Simulation summary

| Crystal | Space group | Case | Theory | Remark | Result | lab value |
|---|---|---|---|---|---|---|
| β-indium monoselenide | P63/mmc, No. 194 | - | PBE+D3(BJ) | - | lattice parameter a 4.020 Å; length of lattice vector c 16.71 Å; density 5.504 g/cm3; mean nearest-neighbor separation 2.655 Å; average interlayer spacing 8.355 Å | a = 4, c = 16.62 Å (powder, X-ray diffraction), density = 5.55 g/cm³ (hexagonal) |
| iron(III) niobate | Cmmm, No. 65 | - | DFT-PBEsol | not the ground state; doubtful | average DOS within approximately ±0.2 eV of the Fermi level 0.283 states/eV per atom; spin polarization near the Fermi level -27.43 % | - |
| germanium | - | substitutional N impurity, N doping level: 6.25% | SCAN | doubtful | net spin magnetic moment per cell 0.003 μB; highest spin magnetic moment among all atomic sites 0.001 μB | - |
| gallium arsenide(1 1 0) surface | - | 4.0 Å thin film | LDA (VWN) | doubtful: it includes the strain energy of another functional's geometry | surface energy σ 0.65 J/m2 | surface energy = 0.76 J/m² ((110) face, fracture surface energy) |
| TaMoSe3Te | P3m1, No. 156 | neutral native Mo interstitial, 24-atom host supercell | rev-vdW-DF2 | doubtful: the average over energy may be far from the value at the Fermi level itself, and can even change the other way | average DOS within approximately ±0.4 eV of the Fermi level 0.478 states/eV per atom | - |
| ordered In0.5Ga0.5S | - | atomically thin sheet | DFT (r2SCAN) | - | largest normal-mode wavenumber at the simulation cell's Brillouin-zone center 348.4 cm^-1; mixing enthalpy ΔH_mix with respect to GaS and InS in the same 2D structure 15.41 meV per atom | - |
| zircon (ZrSiO4) | - | (1 1 0) slab, 9.3 Å thin film | MACE-MPA-0 (machine-learned potential) | - | surface energy σ 1.11 J/m2 | - |
| γ-molybdenum monocarbide(11-20) surface | - | 7.3 Å thin film | DFT-PBE | - | average DOS within approximately ±0.2 eV of the Fermi level 0.471 states/eV per atom | - |
| Y3In2Al2GaN8 | Cm, No. 8 | - | DFT-PBEsol | - | V/N 11.9 Å3/atom | - |
| Hf2TaNbC4 | P2/m, No. 10 | - | DFT-PBEsol | - | lattice parameter a 5.529 Å; lattice parameter b 3.190 Å; length of lattice vector c 5.546 Å; angle between the a and c axes of the conventional cell 109.4 deg | - |
| ordered SiAs0.5P0.5 | - | neutral antisite P on the As sublattice (site 2 of 3) in a sheet, 36-atom host supercell | DFT-PBE | doubtful | ionization energy 5.74 eV | - |
| aluminum arsenide(1 1 0) surface | - | 4.0 Å thin film | hybrid DFT (HSE06) | - | theoretical minimum vertical band gap 2.981 eV | bulk AlAs (F-43m): smallest direct gap = 3.02 eV (at room temperature) |